Crystal, Symmetry, System, lab value, Functional, Remark, Result
IrLi, P-6m2, -, "a = 2.65, c = 4.399 Å (hexagonal, isostructural to LiRh (P-6m2), powder XRD)", DFT (r2SCAN), -, lattice constant a 2.6487 Å; cell parameter along the c axis 4.3648 Å
CH3C(CH2)CH3* dissociation to CH3C(CH)CH3* + H* at the (110) surface of molybdenum, -, -, -, harmonic transition-state theory on r2SCAN+rVV10//rev-vdW-DF2, the same calculation in rev-vdW-DF2 missed its lab check on barriers, log10(k_f/s⁻¹) at 200 °C 8.6; log10(k_f/s⁻¹) at 300 °C 9.4; log10(k_f/s⁻¹) at 400 °C 10.0; base-10 logarithm of the per-site reverse rate constant in s⁻¹ at 300 °C and unit coverages 4.6; log10 of the probability of reaction per surface impingement from the gas at 300 °C 0.0
diffusion of the Al interstitial or interstitialcy along the Σ5 (310)[001] symmetric tilt grain boundary in diamond-cubic Si, -, Q = +1, -, hybrid DFT (HSE06), not checked against measurements; no finite-size charge correction, migration barrier along [001] 0.49 eV
the reaction RuO(C2H5)F3* + H* → RuOF3* + C2H6* on Ru(0001), -, -, -, harmonic transition-state theory on rev-vdW-DF2, "this method missed its lab check on barriers; only an estimate, as no saddle converged", "log10 of the site-normalized forward rate constant in s⁻¹ at unit coverages, 200 °C -1.4; log10 of the site-normalized forward rate constant in s⁻¹ at unit coverages, 300 °C 1.2; log10 of the site-normalized forward rate constant in s⁻¹ at unit coverages, 400 °C 3.0; base-10 logarithm of the per-site reverse rate constant in s⁻¹ at 300 °C and unit coverages 1.6"
nonpolar orthorhombic Pbcn polymorph of HfO2 at cation fractions of 3.12% Y and 3.12% Nb, -, "σ = 0, single SQS configuration, Hf30YNbO64", -, HSE06 on r2SCAN+rVV10 geometries, not checked against measurements, "HOMO energy relative to the polar Pca2_1 phase, anion-aligned -0.38 eV; CBM position referenced to the CBM of the polar Pca21 phase, using anion alignment 0.21 eV"
the aqueous cleavage of the Si-Cl bond of SiH2(SiH3)-Cl (a cluster model of silicon after a halogen's etch) by OH⁻, -, "3 further explicit waters, etchant at 1 mol/L, direct path with no adduct", -, ωB97M-V/SMD//B3LYP-D4, "this method missed its lab check; rough, as its top isn't a saddle", contribution of the gas-phase electronic energy to Δ‡G at T = 25 °C -57.8 kJ/mol; continuum solvation contribution to ΔG‡ at 25 °C 36.8 kJ/mol; ZPE part of the Gibbs barrier (25 °C) 5.8 kJ/mol; thermal enthalpy contribution to the Gibbs free energy of activation at 25 °C 3.7 kJ/mol; entropy correction (-TΔS) to the Gibbs activation energy at 25 °C 40.5 kJ/mol
wurtzite GaN, P6_3mc, "P_N–H_i pair, q = 0, S = 1/2, approximate Cs symmetry", -, r2SCAN on HSE06 geometries, this charge is never the stable one, net unpaired spin on all gallium atoms combined 0.26 electrons; net unpaired spin on all hydrogen atoms combined 0.35 electrons; net unpaired spin on all nitrogen atoms combined 0.24 electrons; net unpaired spin on all phosphorus atoms combined 0.15 electrons
amorphous SiO2 surface bearing 4.1 OH groups per nm², -, "reaction O-H* + Ru(tmm)(CO)3 → O-Ru(CO)3(tmm·H)* (Ru(tmm)(CO)3 = tricarbonyl(trimethylenemethane)ruthenium) at a full inhibitor layer of butyltrihydroxysilane (bound by Si(nBu)(OH)3 + H* → SiC4H11O2* + H2O; 2.8 per nm²), 1.45 nm² supercell", -, rev-vdW-DF2//r2SCAN+rVV10, not checked against measurements; one patch of a glass that a learned potential made; the slab has a lower form, energy change of reaction from isolated reactants to adsorbed products 0.01 eV
a-InGaZnO4 at a low density of 5.53 g/cm³, -, "O atom (bonded to 2 In and 2 Zn; 3.87 Å from the defect) at interstitial H (charge -1; as H on metal; nearest metals Zn at 1.6 Å, Zn at 1.7 Å, In at 3.2 Å, In at 3.4 Å and Zn at 3.4 Å)", -, DFT (r2SCAN), "not checked against measurements; a learned potential made the glass; usually not the lowest form at this charge; without the cell's charged background, about 0.2 eV higher per unit of positive charge; with the core hole its sign may differ", initial-state O 1s core-level binding energy shift relative to the O average in the defect-free film 0.20 eV; defect-induced initial-state shift in the O 1s binding energy of the same atom -0.03 eV
hexagonal CdSe, -, Cl_i center, -, DD-RSH-CAM, "a lower state may be missing; spin-orbit coupling matters here, and is left out; the guest may have taken a host atom's site; this method missed its lab check", (1+/1−) charge transition level above the VBM 1.16 eV; (1+/1−) charge transition level below the CBM 0.94 eV
gas-phase dissociative ionization e⁻ + SnCpMe3 → SnMe3 + Cp⁺ + 2 e⁻, -, -, -, PBE0-D3(BJ)//ωB97X-D3(BJ), not checked against measurements, thermochemical reaction threshold ΔE(0 K) 10.64 eV
the gas-phase dissociative ionization e⁻ + Ta(SH)5 → Ta(SH)4⁺ + SH + 2 e⁻, -, -, -, B2GP-PLYP-D3(BJ)//ωB97X-D3(BJ), not checked against measurements, thermochemical reaction threshold ΔE(0 K) 9.39 eV
dissociative attachment of a free electron to an isolated CrCl molecule to form Cr⁻ and Cl, -, -, -, ωB97M-V//ωB97X-D3(BJ), not checked against measurements, thermochemical reaction threshold ΔE(0 K) 3.36 eV
ZnO, P6_3mc, "iron replacing zinc at the prismatic stacking fault on the (11-20) plane, displacement vector 1/2[1-101], charge state +1", -, DFT (r2SCAN), not checked against measurements, segregation energy at the site closest to the fault plane (negative = bound) 0.003 eV; segregation energy at the lowest-energy site near the fault (negative = bound) -0.077 eV
inner-sphere complex formation in water ([Ru(H2O)6]³⁺ + F⁻ ⇌ [RuF(H2O)5]²⁺ + H2O), -, -, -, LC-ωPBE-D3(BJ)/SMD//B3LYP-D4 with no outer waters, the same calculation in ωB97M-V/SMD missed its lab check; the method's mean absolute error on like measurements is 8.8 log units, lg K for complex formation at 25 °C 20.8
gas-phase reaction InH2Cl → InHCl + H, -, -, -, ωB97M(2)//PBE0-D3(BJ), not checked against measurements, BDE at 298 K 290.9 kJ/mol